Within rev-vdW-DF2, LiOTl (R-3m, no. 166) is found to have a V/N of 15.7 Å3/atom. Within r2SCAN+rVV10, LaLuSe3 (Cmcm, no. 63) is found to have a V/N of 26.4 Å3/atom. Within r2SCAN+rVV10, AlMo2Nb (P4_2/mmc, no. 131) is found to have a V/N of 15.7 Å3/atom. GeO4Tl2Zn (I-4, no. 82) was studied in r2SCAN meta-GGA, where its V/N equals 16.1 Å3/atom. Within r2SCAN meta-GGA, AcPt3 (Pm-3m, no. 221) is found to have a V/N of 19.9 Å3/atom. Within r2SCAN+rVV10, O11P2SiSn2Tl4 (P2_1, no. 4) is found to have a V/N of 17.8 Å3/atom. MgTeCl6 (R-3) was studied in r2SCAN+rVV10, where its V/N equals 26.5 Å3/atom. Within r2SCAN+rVV10, F2H2K2Mg (I4/mmm, no. 139) is found to have a V/N of 15.3 Å3/atom. As measured, FLuS (R-3m) has a volume of 18.72 Å³/atom (diffraction). FLuS (R-3m, no. 166) was studied in r2SCAN meta-GGA, where its V/N equals 18.3 Å3/atom. AlPS4Zn4 (Imm2, no. 44) was studied in r2SCAN meta-GGA, where its V/N equals 19.7 Å3/atom. Within r2SCAN+rVV10, FOPY2 (P-3m1, no. 164) is found to have a V/N of 17.1 Å3/atom. Within r2SCAN meta-GGA, Ac3AlN (P4/mbm, no. 127) is found to have a V/N of 30.1 Å3/atom.